DFT results

At the DFT (PBEsol) level, cubic ordered Al0.75Ga0.25N (Pm-3m) (biaxial ε_∥ = +1.5%, (001) plane) shows a minimum optical phonon frequency ω_min at the Γ point (imaginary modes negative) of 208.4 cm⁻¹, an average ε_∞ of 5.886 and a static refractive index n(0) averaged over directions of 2.426.

According to PET-MAD-S 1.6 (machine-learned potential), orthorhombic ordered AlAs0.75Sb0.25 (Pmm2) (biaxial ε_∥ = -2.4%, (100) plane) has a minimum optical phonon frequency ω_min at the Γ point (imaginary modes negative) of 68.11 cm⁻¹.

According to DFT (PBEsol), trigonal In2CS (P3m1) (biaxial ε_∥ = +2%, (0001) plane) has a minimum optical phonon frequency ω_min at the Γ point (imaginary modes negative) of 66.10 cm⁻¹.

At the DFT (PBEsol) level, trigonal BaAlGeH (P3m1) shows a minimum optical phonon frequency ω_min at the Γ point (imaginary modes negative) of 111.0 cm⁻¹.

According to PET-OMAD-S+D3(BJ) (machine-learned potential), CdI2-type nickel dioxide (biaxial ε_∥ = +1.5%, (0001) plane) has a minimum optical phonon frequency ω_min at the Γ point (imaginary modes negative) of 469.2 cm⁻¹.

At the RPBE+D3 level, wurtzite aluminum antimonide (uniaxial strain ∥ [0001]: -2.25%) shows a minimum optical phonon frequency ω_min at the Γ point (imaginary modes negative) of 42.92 cm⁻¹.

At the MACE-MPA-0 (machine-learned potential) level, tetragonal HfMoTi2O8 (P422) shows a minimum optical phonon frequency ω_min at the Γ point (imaginary modes negative) of -65.76 cm⁻¹.

According to SevenNet-0 (machine-learned potential), tetragonal Fe6PtNi (P4/mmm) (remark: doubtful: it relaxed to a cell whose proportions differ from the given one's by over 8%) has a minimum optical phonon frequency ω_min at the Γ point (imaginary modes negative) of -53.43 cm⁻¹.

According to r2SCAN+D3(BJ), monoclinic Sn2GeSiO8 (P2/m) has a minimum optical phonon frequency ω_min at the Γ point (imaginary modes negative) of 134.4 cm⁻¹.

According to DFT (PBEsol), orthorhombic Pb2ZrTiO6 (PZT 50/50) (Amm2) has a minimum optical phonon frequency ω_min at the Γ point (imaginary modes negative) of -57.46 cm⁻¹, an average ε_∞ of 6.674 and a static refractive index n(0) averaged over directions of 2.583. Experiment gives PbZr0.5Ti0.5O3 (alloy, P4mm) a refractive index of 2.54 (film, ellipsometry at 633 nm). Experiment gives PbZr0.5Ti0.5O3 (perovskite, P4mm) an electronic permittivity of 5.64 (film, spectroscopic ellipsometry).

According to DFT (r2SCAN), hexagonal CaCuP (P63/mmc) (uniaxial strain ∥ [0001]: -1.5%) has a minimum optical phonon frequency ω_min at the Γ point (imaginary modes negative) of 105.4 cm⁻¹.

According to DFT-LDA, rock-salt ZnO (Fm-3m) (+1% biaxial strain in the (001) plane, other dimensions held) has a minimum optical phonon frequency ω_min at the Γ point (imaginary modes negative) of 211.9 cm⁻¹.